Calculated properties

* Hg1 Mg2 Mn1 Te4 [No. 156]: M08-SO (remark: not the ground state) calculated electronic band gap 2.90 eV
* Cd1 Mg4 Se3 Te2 [No. 8]: DFT (LDA) calculated electronic band gap 1.35 eV
* Cu2 O4 Sc1 Y1 [No. 164]: DFT-r2SCAN calculated electronic band gap 2.72 eV
* Co2 Ga3 Ni1 [No. 123], (001) biaxial strain, ε = -1.5%: DFT-PBEsol calculated electronic band gap 0.00 eV
* T′-La2CuO4 [No. 139], (100) biaxial strain, ε = +1.6%: DFT-r2SCAN calculated electronic band gap 0.00 eV
* urea phase IV (CH4N2O): vdW-DF3-opt2 calculated electronic band gap 5.09 eV
* Ni2 Sb2 Zr1 [No. 139]: DFT-PBEsol calculated electronic band gap 0.00 eV
* Rh3 Ti1 [No. 221]: LAK calculated electronic band gap 0.00 eV; vs experimental value: band gap = 0 eV (a metal, no gap)
* Mg2Hg2SSe3 [R3m], +1.5% uniaxial strain along [1-100], other dimensions held: DFT-r2SCAN calculated electronic band gap 0.39 eV
* Co1 Fe4 Pt3 [No. 123], in the unit cell of Fe4CoNi3: DFT-HSE06 calculated electronic band gap 0.00 eV
* Ag2 Fe1 S4 Sn1 [No. 42], (001) biaxial strain, ε = -2%: DFT-r2SCAN calculated electronic band gap 0.33 eV
* Br3 Co1 [No. 12]: RS-DDH calculated electronic band gap 2.23 eV
* As1 Rh2 Si1 [No. 26]: DFT-HSE06 calculated electronic band gap 0.00 eV
* baddeleyite (ZrO2), strained +2.25% in shear between [100] and [010]: DFT-HSE06 calculated electronic band gap 5.30 eV; vs experimental value: unstrained ZrO2 (P21/c): band gap = 5.5 eV
* GaAl4AsSb4 [R3m]: WC calculated electronic band gap 0.00 eV
* Hf1 Nb1 Sn2 Ta1 Zr1 [No. 39]: DFT-r2SCAN calculated electronic band gap 0.00 eV
* Hf2S2SeTe [Cm], Cm order with 50% unlike pairs: B1WC (remark: doubtful: a label or description may not fit the structure that was computed) calculated electronic band gap 0.68 eV
* Bi-IV: optPBE-vdW calculated electronic band gap 0.00 eV; vs experimental value: Bi (phase not stated): band gap = 0.8 eV (monolayer, planar honeycomb bonded to SiC(0001), topologically nontrivial gap)
* C4H12Si [No. 62], pressure: 6 GPa: HSE06+D3 calculated electronic band gap 8.01 eV
* Ti5In4Ga [P4/mmm]: rSCAN calculated electronic band gap 0.00 eV
* SnGe4S3Te2 [R3m], +2.4% biaxial strain in the (0001) plane, other dimensions held: DFT-HSE06 calculated electronic band gap 0.87 eV
* Ti2ZnGa [P4/mmm], +3.6% biaxial strain in the (001) plane: DFT-HSE06 calculated electronic band gap 0.00 eV
* ordered Al0.5Ga0.5Se [No. 8]: PBEsol0 calculated electronic band gap 2.76 eV
* Na2Li2MgZnTe4 [Cm], +2.4% uniaxial strain along [010]: PBE0 calculated electronic band gap 2.56 eV
* C8H6O4S2W [No. 2], pressure: 3 GPa: SOGGA calculated electronic band gap 1.64 eV
* La1 O6 Sn2 Ta1 [No. 148]: DFT-HSE06 calculated electronic band gap 3.50 eV
* Ge3 Se12 Sn2 Zr1 [No. 1]: TPSSh calculated electronic band gap 1.89 eV
* Hf2 Sn1 [No. 194]: DFT-HSE06 calculated electronic band gap 0.00 eV
* BiSb5Te9 [P3m1]: r²SCAN+D3(BJ) calculated electronic band gap 0.35 eV
* SbInPAs [R3m], at 2 GPa: DFT-HSE06 calculated electronic band gap 0.00 eV
* Bi3 Ni1 Pt1 [No. 11], -0.75% uniaxial strain parallel to [001]: DFT-HSE06 calculated electronic band gap 0.00 eV
* Pb2 S4 Se1 Zn3 [No. 160]: DFT-PBEsol (remark: doubtful: the gap is so narrow that the bands may be crossed or inverted) calculated electronic band gap 0.05 eV